According to DFT (r2SCAN), Nb<sub>2</sub>MoAl (Ama2) has an atomic volume of 16.6 Å³/atom. At the AM05 level, GeSi<sub>10</sub>C (P3m1) (-1% (0001) biaxial strain) shows an atomic volume of 18.3 Å³/atom. At the DFT-PBEsol level, CrSe (P6<sub>3</sub>/mmc) shows an atomic volume of 16.9 Å³/atom. As measured, it has a volume of 17.97 Å³/atom (diffraction). At the SG4 level, PbGeSi6 (Cm) shows an atomic volume of 22.1 Å³/atom. According to DFT (r2SCAN), orthorhombic RhTiBaP2 (F222) has a unit-cell edge length a of 5.613 Å, a unit cell dimension b of 5.614 Å, a length of lattice vector c of 13.22 Å, a density of 5.581 g/cm3, an average nearest-neighbor distance ⟨d<sub>NN</sub>⟩ of 2.620 Å and an average distance between Ti and its 4 nearest neighbours of 2.426 Å. According to HISS, gamma′-Ni<sub>3</sub>Al (Pm-3m) (+1.2% (110) biaxial strain) has a magnetization M of 0.30 μB per atom. In the lab, unstrained Ni3Al (Pm-3m) shows a saturation moment per atom of 0.0563 μB (magnetization measurement). At the DFT-PBEsol level, La<sub>3</sub>CoSn (Pm-3m) (+0.8% (111) biaxial strain) shows an atomic volume of 28.6 Å³/atom. At the DFT-PBEsol level, Bi<sub>2</sub>Se<sub>2</sub>Te (I4/mmm) shows a DOS within ~0.2 eV of E<sub>F</sub> of 0.264 states/eV per atom. At the DFT (r2SCAN) level, Mg<sub>3</sub>ZnSe<sub>2</sub>Te<sub>2</sub> (R3m) shows an atomic volume of 28.7 Å³/atom. According to r²SCAN+D3(BJ)-ATM, NaBC (P6<sub>3</sub>/mmc) (+3% (0001) biaxial strain) has a calculated energy gap of 1.49 eV. According to DFT-PBEsol, TaMo3 (Immm) (+3% shear strain between [010] and [001]) (remark: without LO-TO splitting) has a top zone-centre optical mode of 265 1/cm. According to HSE06+D3(BJ), Hf<sub>3</sub>PtSe<sub>8</sub> (P-3m1) (+1.6% biaxial strain in (0001), no Poisson relaxation) has a calculated energy gap of 0.45 eV.